DFT results

Within DFT (PBEsol), Li2OsRuF12 in C2 (remark: doubtful: a missing or small moment may come from starting with too little spin, or none) is found to have a ΔEf of -1.98 eV atom⁻¹.
Within HSE06+D3, ytterbium oxide chloride (YbOCl) in R-3m (ε = -3% along [11-20], all other strain components zero) (remark: 4f levels left out) is found to have a calculated bandgap energy of 6.09 eV.
Within DFT (r2SCAN), Sr2PbO2S2 in C2/m is found to have a volume per atom of 21.0 A^3/atom.
Within DFT (r2SCAN), PdGaCl6 in P-1 is found to have a volume per atom of 21.6 A^3/atom.
WNbS4 in P-6m2 was studied in HSE06+D3(BJ) (remark: doubtful: it includes the strain energy of another functional's geometry), where its ΔEf equals -1.08 eV atom⁻¹.
MnCo3Pt2Ni2 in P-4m2 (at 4 GPa) was studied in MACE-MPA-0 (machine-learned potential), where its volume per atom equals 12.4 A^3/atom.
YGaO3 in Pm-3m was studied in mBEEF, where its ΔEf equals -2.72 eV atom⁻¹.
Within rev-vdW-DF2, orthorhombic mercury monoxide ([010] axis strained uniaxially by -2.4%) is found to have a volume per atom of 16.4 A^3/atom. When unstrained HgO (Pnma) is measured, the volume is 16.07 Å³/atom (diffraction).
Within DD-r2SCANH, Y2C3N6 in C2/m (+2.4% (001) biaxial strain, out-of-plane dimension fixed) is found to have a calculated minimum direct band gap of 4.565 eV.
lithium orthoantimonate (Li3SbO4) in I4/mmm was studied in SevenNet-l3i5 (machine-learned potential), where its volume per atom equals 9.6 A^3/atom. Measurements on Li3SbO4 (P2/c) find a volume of 9.49 Å³/atom (293 K, diffraction).
Within SOGGA, MgCu2SnS4 in P-42m (remark: doubtful: the gap is so narrow that the bands may be crossed or inverted) is found to have a calculated bandgap energy of 0.11 eV. In experiments on MgCu2SnS4 (I-42m), the band gap is 1.6 eV.
KNi2Se2 in I4/mmm was studied in DFT (PBEsol), where its stiffness matrix element C33 equals 49.02 GPa, its stiffness matrix element C44 equals 21.37 GPa, its VRH Poisson's ratio equals 0.305, its longitudinal wave velocity of the polycrystalline aggregate equals 3.675 km s⁻¹, its polycrystalline transverse sound velocity equals 1.945 km s⁻¹ and its Debye temperature ΘD from the average sound velocity equals 241.8 K. In experiments on it, the Debye temperature is 211 K (ThCr2Si2-type tetragonal, powder, calorimetric, specific heat).